First-principles data

We ran HSE06 hybrid DFT on Al2SSe2 (I41md, #109) and found that its calculated Eg is 3.57 eV.
When Na2ZnCl4 (sodium tetrachlorozincate) (Cmmm, #65) is calculated with WC, the calculated Eg is 4.52 eV.
When BaIrNiAu (R3m) (on the lattice of BaIrNiCu) is calculated with HSE06 hybrid DFT, the calculated Eg is 0.00 eV.
We ran HSE12s on MoP (P63/mmc) and found that its calculated Eg is 0.00 eV. Experiment gives MoP (P-6m2) a band gap of 0 eV (a metal, no gap).
When Ga2At3 (I41/amd, #141) (+1.5% biaxial strain parallel to (110)) is calculated with r2SCAN meta-GGA, the calculated Eg is 0.00 eV.
We ran DD-PBE0 on m-hafnium oxide (+1% biaxial strain parallel to (010)) and found that its calculated Eg is 6.02 eV. Experimentally, unstrained HfO2 (monoclinic, P21/c) has a band gap of 5.8 eV.
When BaGaBO3F2 (P63/m, #176) is calculated with HSE03, the calculated Eg is 6.93 eV.
We ran HSE06 hybrid DFT on Ruddlesden-Popper strontium orthotitanate (I4/mmm, #139) and found that its calculated Eg is 3.49 eV. In the lab, Sr2TiO4 (I4/mmm) shows a band gap of 3.52 eV (powder, 295 K, diffuse reflectance).
When Sr2HgO3 (R-3m) (on the lattice of Ba2HgO3) is calculated with HSE06 hybrid DFT, the calculated Eg is 3.28 eV.
When Rb2LiIrI6 (P-3m1) (at 2 GPa) is calculated with MS2, the calculated Eg is 1.56 eV.
We ran HSE06 hybrid DFT on Hf2CrAuC (P4/mmm, #123) (external pressure of 4 GPa) and found that its calculated Eg is 0.00 eV.
We ran r2SCAN meta-GGA on La2Zn3 (P-3m1, #164) and found that its calculated Eg is 0.00 eV.
We ran LC-ωPBE on Cd2HfSnO6 (R3, #146) (+3% biaxial strain in (0001), no Poisson relaxation) and found that its calculated Eg is 8.60 eV.
We ran r²SCAN+D4 on InGa3As2Sb2 (Amm2) (at 8 GPa) and found that its calculated Eg is 0.20 eV.
When HgBeZn2S2Se2 (P2, #3) is calculated with evGW@r²SCAN, the calculated Eg is 2.43 eV.
When CdCN2 (I-4m2) is calculated with HSE06 hybrid DFT, the calculated Eg is 3.23 eV.